Simulation summary

Formula; Space group; System; Functional; Remark; Volume per atom [Å^3/atom]; measured
fluorite-type silicon(IV) oxide; -; -; BKS (force field); -; 7; SiO2 (P3121): volume 12.58 Å³/atom (diffraction)
Sr3Ca3GeO8; C2/m, no. 12; under biaxial strain of -1.5% in the (001) plane; GGA-PBEsol; -; 15; -
chalcopyrite AISe; -; -; GGA-PBEsol; -; 27; volume 27.27 Å³/atom (diffraction)
beta-zirconium monosilicide; -; -; r²SCAN; -; 18; volume 17.49 Å³/atom (diffraction)
YScCd; I4mm; -; HSE; -; 26; -
HfZrS2Te2; P-3m1, no. 164; under biaxial strain of +0.5% in the (0001) plane; r2SCAN+rVV10; -; 27; -
Nb3WAl2; P4/mmm, no. 123; -; r2SCAN-L; -; 17; -
monoclinic dicopper tin trisulfide; -; at 9 gigapascals; r²SCAN; -; 18; Cu2SnS3 (Cc) at ambient pressure: volume 20.06 Å³/atom (293 K, diffraction)
L21 MgNi2Sb; -; -; WC; -; 14; volume 13.84 Å³/atom (diffraction)
RuO2; P42/mnm; +3% biaxial strain in the (110) plane; r²SCAN; -; 11; unstrained RuO2 (P42/mnm): volume 10.45 Å³/atom (diffraction)
Hf2RhCu3; P4mm, no. 99; at 16 gigapascals; GGA-PBEsol; -; 14; -
Au4In7Pd; P-43m, no. 215; -; SevenNet-0 (machine-learned potential); -; 24; -
WCuSe2; P63mc, no. 186; -; PET-OMat-S (machine-learned potential); -; 18; -
GeSi2; P3m1; +1.2% uniaxial strain along [0001]; WC; -; 21; -
SnGeSTe; Pm, no. 6; -; optB86b-vdW; -; 28; -
Ba3Au2Cu2As4; P-3m1, no. 164; -; r²SCAN; -; 26; -
LuScZnIn; I4/mmm, no. 139; under biaxial strain of -1.5% in the (110) plane; GGA-PBEsol; -; 21; -
Mn2CoSn; F-43m, no. 216; -; GGA-PBEsol; doubtful; 13; -
CsRbH2I4; I422; -; PBEsol+D3; -; 38; -
MgCdS2; R3m; -1.5% biaxial strain in the (0001) plane; LDA; -; 23; -
hafnium(IV) selenide (HfSe2); P63mc, no. 186; -; rVV10; -; 26; -
InAl2GaPSb3; Cm, no. 8; -; r²SCAN; -; 28; -
GaSi3C3N; Pm, no. 6; -; r²SCAN; -; 11; -
NiAuPb2; P-3m1, no. 164; under biaxial strain of -2.4% in the (10-10) plane; HSE; -; 21; -
SnSi3Ge6; Cm; at 8 GPa; PET-OMat-S (machine-learned potential); -; 21; -
SrPt3Al2; P6/mmm, no. 191; -; rMS-RPBEl; -; 18; volume 18.02 Å³/atom (293 K, diffraction)
HfTiCu; P4/nmm; -; GGA-PBEsol; -; 16; -
SrW2Si2C; P4/mmm, no. 123; -; LAK; -; 17; -
Sb4AlN5; R3m; -; PET-OMAD-S (machine-learned potential); -; 20; -
Sc6AlGaN2; Fm-3m, no. 225; -; r²SCAN; -; 17; -
YScCu2Si2; Imm2, no. 44; -; r2SCAN+D3(BJ); -; 17; -
PbSnSe2; P4/mmm, no. 123; under biaxial strain of +0.8% in the (001) plane; GGA-PBEsol; -; 28; -